First-principles data

MgGeO₃ ilmenite, +1.5% uniaxial strain parallel to [112̄0]
functional: PBE
calculated lowest direct bandgap: 4.268 eV
expt.: unstrained MgGeO3 (Pbca): optical gap = 5.68 eV (polycrystal, 295 K, diffuse reflectance)